DFT results

LiHgBr3 (space group C2/m), +1% biaxial strain in the (001) plane, other dimensions held by HSE06+D3(BJ) (remark: without LO-TO splitting) → top optical phonon 289 cm⁻¹
Hg3Zn5S5Se3 (space group P3m1), +2.4% biaxial strain in the (0001) plane by DFT-r2SCAN → lattice constant a 4.085 Å, lattice constant c 26.25 Å, density 5.804 g/cm³, mean distance to the nearest neighbour 2.430 Å, shortest distance from Se to its first shell of neighbours 2.440 Å, longest distance from Se to its first shell of neighbours 2.641 Å
Ir (space group R-3m) by MEAM (force field) → volume 14.2 Å³ per atom [measured: Ir (Fm-3m): volume = 14.15 Å³/atom (diffraction)]
MgLu$_2$IrO$_6$ (space group #148), on the lattice of MgLu2CoO6 by PBEsol+SOC → density of states within about 0.2 eV of the Fermi level 0.433 states/eV per atom, largest spin moment on one atom 0.165 μB, largest orbital moment on one atom, in size 0.129 μB
MgCdZnSe$_2$S (space group #1) by DFT-r2SCAN → static permittivity 8.4
PtPd (space group #59) by PET-OMAD-S (machine-learned potential) (remark: without LO-TO splitting) → top optical phonon 217 cm⁻¹
Ti$_4$GaSnN$_2$ (space group #187) by DFT-PBEsol → bulk modulus 166 GPa
InZnGa$_6$ (space group #123) by DFT-r2SCAN → energy of formation 0.14 eV per atom
Hf$_2$V$_3$Co (space group #166), -2% uniaxial strain along [11-20] by SevenNet-0 (machine-learned potential) → lowest optical phonon at the zone centre (negative if imaginary) 48.12 cm⁻¹
BaLu2O4 (space group Fd-3m) by r2SCAN50 → computed smallest direct gap 8.179 eV
MAX-phase V$_2$GaC by DFT-r2SCAN → lowest optical phonon at the zone centre (negative if imaginary) 99.46 cm⁻¹
TiMo$_5$Si$_4$ (space group #123) by DFT-PBEsol → bulk modulus 213 GPa
YErC4 (space group Cmmm), on the lattice of LaYC4 by DFT-PBEsol → mean distance to the nearest neighbour 1.708 Å, mean distance from the Er site to its 10 nearest neighbours 2.702 Å
InGa2AlO6 (space group P1) by DFT (LDA) (remark: doubtful) → hole mass (harmonic mean over directions) 2.371 m_e
Fr2WOCl5 (space group I4mm), +3% biaxial strain in the (001) plane by DFT-r2SCAN (remark: doubtful: two programs disagree under PBEsol) → shortest distance from W to its first shell of neighbours 1.702 Å, longest distance from W to its first shell of neighbours 1.702 Å
Rb$_2$PoCl$_6$ (space group #225) by PBEsol+SOC → elastic constant C44 7.08 GPa, Poisson's ratio (Hill average) 0.282, longitudinal speed of sound in a polycrystal 2.379 km/s, transverse speed of sound in a polycrystal 1.311 km/s, elastic Debye temperature 139.0 K
ordered Ge$_{0.75}$Si$_{0.25}$O$_2$ (space group #47) by r2SCAN+rVV10 → volume 8.9 Å³ per atom
TaMo5 (space group P2/m), +2% uniaxial strain along [100], other dimensions held by DFT-PBEsol (remark: doubtful: it relaxed to a cell whose proportions differ from the given one's by over 8%) → density of states within about 0.2 eV of the Fermi level 0.511 states/eV per atom, energy relative to the unstrained cell 7.930 meV/atom, uniaxial stress, positive in tension 7.836 GPa
LaCu$_2$In$_3$ (space group #191) by DFT-PBEsol → elastic constant C33 146.9 GPa, elastic constant C44 50.13 GPa, Poisson's ratio (Hill average) 0.275, longitudinal speed of sound in a polycrystal 4.125 km/s, transverse speed of sound in a polycrystal 2.297 km/s, elastic Debye temperature 276.9 K
RbLiHgF$_6$ (space group #149), on the lattice of KLiHgF6 by DFT (LDA) (remark: without LO-TO splitting) → top optical phonon 484 cm⁻¹
GaAl$_5$SbAs$_5$ (space group #156), -4.5% biaxial strain in the (0001) plane by DFT-HSE06 → lattice constant a 3.881 Å, lattice constant c 20.52 Å, density 4.349 g/cm³, mean distance to the nearest neighbour 2.423 Å, shortest distance from Ga to its first shell of neighbours 2.412 Å, longest distance from Ga to its first shell of neighbours 2.452 Å
FrScO2 (space group P63/mmc) by DFT-PBEsol → hole mass (harmonic mean over directions) 0.784 m_e, shear modulus (Hill average) 50.82 GPa, Young's modulus (Hill average) 130.6 GPa, elastic constant C11 219.8 GPa, elastic constant C12 73.80 GPa
Ca2AlTaO6 (space group R-3) by MACE-MPA-0+D3(BJ) (machine-learned potential) → volume 11.2 Å³ per atom
HfScCu (space group #129) by DFT-PBEsol → lowest optical phonon at the zone centre (negative if imaginary) 79.50 cm⁻¹, resistivity from phonons at 300 K (in the basal plane) 46.03 μΩ cm, resistivity from phonons at 300 K (along c) 103.3 μΩ cm, electron-phonon coupling constant λ 0.670, electrons' mean free path at 300 K 2.188 nm
ZnPdAu6 (space group I4/mmm), on the lattice of CdPdAu6 by PET-MAD-S 1.6 (machine-learned potential) → lowest optical phonon at the zone centre (negative if imaginary) 43.51 cm⁻¹
YInAl$_2$N$_4$ (space group #82), +4.5% biaxial strain in the (001) plane, other dimensions held by PET-OMAD-S+D3(BJ) (machine-learned potential) → energy relative to the unstrained cell 52.87 meV/atom, mean in-plane stress, positive in tension 13.23 GPa
NaCaYF$_6$ (space group #143) by mBEEF → computed smallest direct gap 8.653 eV
AgBSe$_2$ (space group #9), at 2 GPa by DFT-r2SCAN → lowest optical phonon at the zone centre (negative if imaginary) 35.59 cm⁻¹
RbMgN$_3$O$_6$ (space group #146), on the lattice of CsMgN3O6 by DFT-PBEsol (remark: without LO-TO splitting) → top optical phonon 1387 cm⁻¹
Rb$_2$AuCl (space group #63), +2.4% uniaxial strain along [010], other dimensions held by PET-OMAD-S (machine-learned potential) → energy relative to the unstrained cell 1.404 meV/atom, uniaxial stress, positive in tension 0.503 GPa
Ba$_2$B$_2$S$_5$ (space group #1) by TASK (remark: doubtful) → mean electron mass 2.44 electron masses
CaYPt$_2$ (space group #123), +1.5% uniaxial strain along [001] by DFT-r2SCAN → lattice constant a 3.469 Å, lattice constant c 7.075 Å, density 10.12 g/cm³, mean distance to the nearest neighbour 2.987 Å, shortest distance from Pt to its first shell of neighbours 2.948 Å, longest distance from Pt to its first shell of neighbours 3.805 Å